According to optB88-vdW, Ge2LaPd2 (space group No. 139) (-1.5% strain applied along the [001] axis) has an average DOS within approximately ±0.2 eV of the Fermi level of 0.522 states/eV per atom, a strain energy of 1.001 meV/atom and an axial stress under uniaxial loading (tensile positive) of -1.182 GPa. According to GGA-PBEsol, N8Si3Sn3 (space group No. 174) has a volume per atom of 13.1 Å³ per atom. At the GGA-PBEsol level, Pt3Ru7 (space group No. 38) (uniaxial [001] strain of +2.4%, laterally clamped) shows an average nearest-neighbor distance of 2.667 Å, a shortest Pt nearest-neighbour distance of 2.662 Å and a longest Pt bond length in the first coordination shell of 2.860 Å. At the r²SCAN level, AgNiO2Rb (space group No. 66) shows a theoretical gap between occupied and unoccupied bands at the sampled k-points (may overestimate the band gap, reported as 0 below 0.1 eV) of 0.00 eV. At the SCAN level, HgS4Se2Zn5 (space group No. 8) (remark: doubtful: it includes the strain energy of another functional's geometry) shows a heat of formation of -0.75 eV/atom. At the GGA-PBEsol level, Al3N6Sc2Y (space group No. 8) shows a heat of formation of -1.50 eV/atom. At the r2SCAN+D3(BJ) level, Ga8S2Se3Te3 (space group No. 6) shows a volume per atom of 25.9 Å³ per atom. When GeBr4 (P21/c) at ambient pressure is measured, the volume is 34.68 Å³/atom (93 K, diffraction). According to r2SCAN+D3(BJ), beta-germanium tetrabromide (under 2 GPa) has a volume per atom of 29.3 Å³ per atom.